Computed values

MgCdZn2S4 (#160) by LDA -> electron effective mass 0.18 m_e
LaHTe2 (#11) by r2SCAN -> lowest ω_opt(Γ) (< 0 if imaginary) 35.03 cm⁻¹, average electronic part of the relative permittivity 6.987, static refractive index n(0) averaged over directions 2.643
YGaAl2N4 (Pmm2) by r2SCAN -> mass per unit volume 4.529 g/cm^3, mean nearest-neighbour (NN) spacing 1.960 Å, unit-cell edge length a 3.266 Å, length of lattice vector b 6.660 Å, c 4.528 Å, average distance from the Y site to its 4 nearest neighbors 2.218 Å
B2CS (#122) by LDA -> average volume per atom 8.6 Å³ per atom
Ga4B2As3Sb3 (P3m1) by N12 -> compression modulus 66 GPa
TiNbGe2As2 (P4mm) by SevenNet-0 (machine-learned potential) -> compression modulus 125 GPa
YNbO4 (F-43m) by SevenNet-0+D3(BJ) (machine-learned potential) -> average volume per atom 33.1 Å³ per atom; vs experiment: YNbO4 (C2/c): volume 12.22 Å³/atom (diffraction)
Y3Pd2Al (P4/mmm) by PET-OMat-S (machine-learned potential) -> E_form -0.73 eV atom⁻¹